First-principles data

Task: estimate the DFT (PBE) result for ZnS (No. 216) (using the ZnSe cell parameters).
Answer: calculated band gap 1.31 eV
Experimentally, unstrained ZnS (β, F-43m) has a band gap of 3.54 eV (300 K).

Task: estimate the GW (G₀W₀@PBE) result for antifluorite K2Se.
Answer: calculated smallest direct gap 3.927 eV

Q: What does WC give for zinc-blende InP (No. 216)?
A: The calculated band gap is 0.53 eV.
Experiment gives it a band gap of 1.35 eV (cubic (-43m)).

Task: estimate the DFT (PBE) result for TiRuAl (No. 107).
Answer: volume 14.9 Å³/atom

Q: What does DFT (PBEsol) give for CaAl2Si2-type BaMg2As2?
A: The calculated smallest direct gap is 1.479 eV.

Task: estimate the DFT (PBEsol) result for cubic KZnF3 (external pressure of 6 GPa).
Answer: volume 12.5 Å³/atom
In the lab, KZnF3 (Pm-3m) at ambient pressure shows a volume of 13.29 Å³/atom (diffraction).

Q: What does r2SCAN meta-GGA give for 4H-Ag (P63/mmc) (started as P63/mmc)?
A: The volume is 17.3 Å³/atom.
Experimentally, it has a volume of 18.04 Å³/atom (diffraction).

Task: estimate the DFT (PBEsol) result for rock-salt SrS (Fm-3m) (+1.2% uniaxial strain along [111]).
Answer: lattice constant a 5.987 Å, density 3.705 g/cm³, mean distance to the nearest neighbour 2.994 Å, shortest distance from Sr to its first shell of neighbours 2.994 Å, longest distance from Sr to its first shell of neighbours 2.994 Å and mean transverse strain -0.340 %
Experimentally, unstrained SrS (Fm-3m) has a = 6.02 Å (298 K). Experimentally, unstrained SrS (NaCl type, Fm-3m) has a density of 3.7 g/cm³.